Simulation summary

With PW91, we obtain for monoclinic Mg4CdHgAs4 (Pm) (remark: doubtful: it includes the strain energy of another functional's geometry) an energy of formation of -0.4 eV per atom.
With DFT (PBE), we obtain for orthorhombic Ni3Cu3Sn2 (Pmm2) (at 4 GPa) a volume of 13 Å³ per atom.
Calculations on monoclinic Ta2Nb4C3 (Cm) with TPSS yield a density of states within about 0.2 eV of the Fermi level of 0.293 states/eV per atom.
With DFT (PBEsol), we obtain for β-MgCl2 (P-3m1) (+0.5% equibiaxial strain in (0001)) a theoretical smallest direct gap of 5.322 eV. When unstrained MgCl2 (R-3m) is measured, the band gap is 7.5 eV (estimated from Cl K X-ray emission and absorption spectra).
Calculations on orthorhombic CaCO3 (Pnma) (+1.6% biaxial strain parallel to (001), zero out-of-plane strain) with DFT-LDA (remark: doubtful) yield a hole mass (harmonic mean over directions) of 2.716 m_e.
With DFT (PBE), we obtain for monoclinic Al4PAs2Sb (Pm) a hole mass (harmonic mean over directions) of 0.236 m_e, a shear modulus (Hill average) of 37.72 GPa, a Young's modulus (Hill average) of 94.70 GPa, a Poisson's ratio (Hill average) of 0.255 and a Vickers hardness (empirical estimate) of 5.696 GPa.
Calculations on Pb3ZrTi2O9 (P4mm) (+1.5% biaxial strain in the (001) plane) with DFT (PBE) yield a theoretical smallest direct gap of 2.457 eV.
Calculations on B2 CoAl (Pm-3m) (at 5 GPa) with revTPSS yield a volume of 11 Å³ per atom.